monoclinic ZrTa2C3 (C2/m), ordered, space group Immm | r2SCAN | density of states within about 0.4 eV of the Fermi level: 0.274 states/eV per atom
rhombohedral ordered GaP0.6As0.4 (R3m) | PET-MAD-S 1.6 (machine-learned potential) (remark: without LO-TO splitting) | highest zone-center phonon frequency: 374 cm⁻¹
Sr2CdMoS6 (I4/m) | PET-OMat-S (machine-learned potential) | shear modulus (Hill average): 18.03 GPa | Young's modulus (Hill average): 49.02 GPa | elastic constant C11: 86.06 GPa | elastic constant C12: 42.51 GPa | elastic constant C13: 44.08 GPa | elastic constant C33: 90.12 GPa
BN, sheet, +2% biaxial strain in its plane | PBE | electron affinity: 1.40 eV
rock-salt GaN (Fm-3m) | PBEsol | formation energy: -0.19 eV per atom [lab value: GaN (P63mc): formation enthalpy = -160 kJ/mol (298 K, thermochemical tables)]
orthorhombic ordered Ge0.8Si0.2 (Imma) | GFN1-xTB (tight binding) | volume: 23.8 Å³ per atom
HfZrSi2O8 (Pmm2) | PBE+D3(BJ) | formation energy: -2.71 eV per atom
trigonal ordered Mg0.5Zn0.5S0.5Se0.5 (P3m1) | PBE | formation energy: -1.05 eV per atom
KPdF3 (Pm-3m) | SevenNet-0 (machine-learned potential) | longitudinal speed of sound in a polycrystal: 4.537 km/s | transverse speed of sound in a polycrystal: 2.027 km/s | elastic Debye temperature: 269.9 K
rhombohedral cadmium metastannate (R32), +1.5% (0001) biaxial strain | r2SCAN | lowest optical phonon at the zone centre (negative if imaginary): 78.24 cm⁻¹
tetragonal ordered Zr0.25Ti0.75O2 (P-4m2) | PBEsol | calculated smallest direct gap: 2.164 eV
cubic Rb2TeF6 (Fm-3m) | PET-OMat-S (machine-learned potential) (remark: without LO-TO splitting) | highest zone-center phonon frequency: 496 cm⁻¹